formula  space group  case  functional  remark  result  experiment
LiPbBi  F-43m  -  r2SCAN  -  volume 33.5 Å³ per atom  -
PbSi5Ge6  No. 156  +2% [0001] uniaxial strain  RPBE  -  density of states within about 0.4 eV of the Fermi level 0.137 states/eV per atom; energy relative to the unstrained cell 2.686 meV/atom; uniaxial stress, positive in tension 1.900 GPa  -
GeS  -  sheet  MS2  without LO-TO splitting  highest zone-center phonon frequency 359 cm⁻¹  -
La6PbSn  No. 123  -  PBE  -  density of states within about 0.2 eV of the Fermi level 1.405 states/eV per atom  -
NbSiC2  No. 186  -  PET-OMAD-S (machine-learned potential)  -  bulk modulus 192 GPa  -
Pb2SSe  R-3m  -  optB88-vdW  -  theoretical smallest direct gap 0.579 eV  PbS0.5Se0.5 (alloy, Fm-3m): band gap = 0.33 eV (300 K)
CrNiB8  No. 12  -  r2SCAN  -  theoretical band gap 0.00 eV  -
Ga3As2Sb  P3m1  -  r2SCAN  -  formation energy -0.35 eV per atom  -
zinc-blende CdTe  No. 216  -  PBE  without LO-TO splitting  highest zone-center phonon frequency 132 cm⁻¹  highest zone-centre phonon = 141 cm⁻¹ (Raman scattering)
MgZn2S3  No. 9  -  LDA  -  density 3.528 g/cm³; mean distance to the nearest neighbour 2.317 Å; lattice constant a 6.612 Å; lattice constant b 11.49 Å; lattice constant c 6.599 Å; β of the conventional cell 109.3 °  -
OsGe  No. 198  biaxially strained by +0.8% in the (111) plane  PET-OMAD-S+D3(BJ) (machine-learned potential)  -  volume 14.2 Å³ per atom  -
Ga3NPAs  No. 8  -  PBE  doubtful: it includes the strain energy of another functional's geometry  formation energy -0.22 eV per atom  -
α-berlinite (AlPO4)  -  -  revPBE  -  theoretical smallest direct gap 5.869 eV  -
MoReS4  -  freestanding sheet  PBE  -  work function 4.46 eV  -
ZrSe2  -  freestanding sheet  r2SCAN  -  mean in-plane Young's modulus of the sheet 68.01 N/m  -
cubic SrZrO3  No. 221  -  r2SCAN  -  volume 14.3 Å³ per atom  SrZrO3 (Pnma): volume = 13.79 Å³/atom (diffraction)